Calculated properties

compound & space group & case & method & calculated band gap [eV] & measured \\
\hline
rutile tin(IV) oxide (100) & P42/mnm & 12.1 Å film & HSE06@PBE & 2.78 & SnO2 (P42/mnm): band gap = 3.6 eV (n-type) \\
Ga2AlSb3 & C2221 & - & PBEsol & 0.45 & - \\
Sn2Ge2SSe3 & Pm & - & rev-vdW-DF2 & 0.71 & - \\
Cs3RbH4 & Pm-3m & - & PBE & 1.79 & - \\
Be2MgZn2O5 & Cm & - & PBEsol & 2.27 & - \\
AlCu & P-6m2 & - & PBEsol & 0.00 & AlCu (body-centered orthorhombic): band gap = 0 eV (metallic, no gap) \\
CoIrPt4Ni2Si8 & Cm & - & PW91 & 0.00 & - \\
bismuth selenide iodide (010) & Pnma & 8.4 Å film & RPBE & 1.71 & bulk BiSeI (Pnma): band gap = 1.31 eV (single crystal, optical measurement) \\
Al2SiO5 & Cmcm & - & PBE & 5.76 & Al2SiO5 (Pnma): band gap = 9.1 eV (single crystal, XPS valence edge plus core-level electron energy loss onset) \\
W2ReMoS7Se & Pm & - & optB88-vdW & 0.00 & - \\
CaGa2As2 (11-20) & R-3m & 8.1 Å film & PBE & 0.25 & - \\
HfSnS4 (110) & Imma & 7.7 Å film & HSE06@PBE & 1.81 & - \\